Computed values

Task: estimate the HSE06+D3 result for NaO5V2 (Pmmn).
Answer: energy of formation -2.41 eV/atom

Task: estimate the PBE+D3 result for BaEr2CuO5 (Pnma).
Answer: electronic permittivity 6.49

Q: What does r2SCAN+rVV10 give for Ba3Se7Th (Imm2)?
A: The cohesive energy is 4.82 eV per atom.

Task: estimate the DFT (PBEsol) result for inverse Heusler CoFe2Ga.
Answer: lattice constant a 5.637 Å

Task: estimate the revTPSS result for β-GaS (P63/mmc) (remark: it relaxed far from the starting structure).
Answer: energy of formation -0.65 eV/atom
As measured, it has a formation enthalpy of -209.2 kJ/mol (298 K).

Q: What does r2SCAN+D4 give for BaF4Zn (Cmc21)?
A: The energy of formation is -3.43 eV/atom.

Task: estimate the DFT (PBE) result for almandine (Al2Fe3O12Si3).
Answer: volume 9.8 Å³/atom
In experiments on Al2Fe3O12Si3 (Ia-3d), the volume is 9.54 Å³/atom (100 K, diffraction).

Task: estimate the DD-RSH-CAM result for rock-salt FNa (at the r²SCAN equilibrium geometry).
Answer: calculated band gap 13.71 eV
In experiments on FNa (Fm-3m), the band gap is 11.5 eV.

Task: estimate the DD-RSH-CAM with spin-orbit coupling result for orthorhombic SeSn (Pnma) (structure from r2SCAN with the rVV10 vdW correction).
Answer: calculated least direct gap 1.17 eV
As measured, it has a smallest direct gap of 1.2 eV (orthorhombic, 300 K).

Task: estimate the PBE0 result for hexagonal perovskite Ba5Nb4O15.
Answer: calculated least direct gap 5.02 eV
Experimentally, it has a smallest direct gap of 3.9 eV (powder, diffuse reflectance).

Task: estimate the PBE0 result for TeTl2 (C2/c).
Answer: volume 35.2 Å³/atom
Experimentally, it has a volume of 32.68 Å³/atom (293 K, diffraction).

Q: What does vdW-DF-cx give for Te3Tl2 (Cc)?
A: The lattice constant a is 11.857 Å, the lattice constant b is 6.627 Å, the lattice constant c is 10.213 Å and the cell angle β is 123.02 degrees.